1. LaCuS₂ (lanthanum copper sulfide) (P3m1): HSE06 computed Eg (direct) 3.053 eV
2. CuHf₂P₃ (copper hafnium phosphide) (P4̄m2): PET-OMat-S (machine-learned potential) lowest Γ-point phonon frequency excluding acoustic modes (imaginary reported as negative) 49.89 cm^-1
3. tantalum pentoxide (Pmmn), under 10 GPa: HSE06 computed Eg (direct) 4.273 eV [expt.: Ta2O5 (Amm2) at ambient pressure: band gap 4.0 eV (powder, diffuse reflectance)]
4. Cu2Al2SeSTe2 (C2), -1.5% uniaxial strain along [010]: r2SCAN (remark: without LO-TO splitting) highest Γ-point phonon frequency 385 cm^-1